* Cd4S3Te (R-3m): GGA-PBEsol density of states within about 0.2 eV of the Fermi energy 0.158 states/eV per atom
* Ga4InP2Sb3 (R3m): PW91 density of states within about 0.2 eV of the Fermi energy 0.031 states/eV per atom
* matlockite-type BrFPb: GGA-PBE density 7.067 g cm⁻³, mean NN distance 2.784 angstrom, length of lattice vector a 4.156 angstrom, c 8.330 angstrom, average Br-site bond length (13 nearest neighbors) 3.602 angstrom; vs experimental value: a = 4.18, c = 7.59 Å
* Si3Sn (R3m), +0.5% [11-20] uniaxial strain: HSE calculated minimum direct band gap 0.925 eV
* PbSnI4 (C2/m): rev-vdW-DF2 heat of formation -0.9 eV/atom
* face-centered cubic iridium: TPSS density of states within about 0.2 eV of the Fermi energy 0.898 states/eV per atom, Fermi velocity averaged over the Fermi surface 7.967 10⁵ m/s
* YLuSi2O7 (C2), -0.8% biaxial strain in the (001) plane: GGA-PBE average electron effective mass 0.48 mₑ
* lithium bismuthate (R-3c): r²SCAN (remark: doubtful) direction-averaged hole mass mh (harmonic mean) 2.456 mₑ
* Ba3SrTa2O9 (P-3m1), -1.6% biaxial strain in the (11-20) plane: GGA-PBEsol relative change in the (11-20) interplanar spacing 1.213 %
* CGe2OS (Cc), -1.5% (001) biaxial strain: GGA-PBEsol (remark: doubtful) direction-averaged hole mass mh (harmonic mean) 1.601 mₑ
* BaCoF6Sr (Aea2): PBE+U length of lattice vector a 5.950 angstrom, unit cell dimension b 5.955 angstrom, c 17.24 angstrom
* GaAlSb2 (C2/m), -1% biaxial strain in the (001) plane: r²SCAN calculated VBM–CBM gap 0.0 eV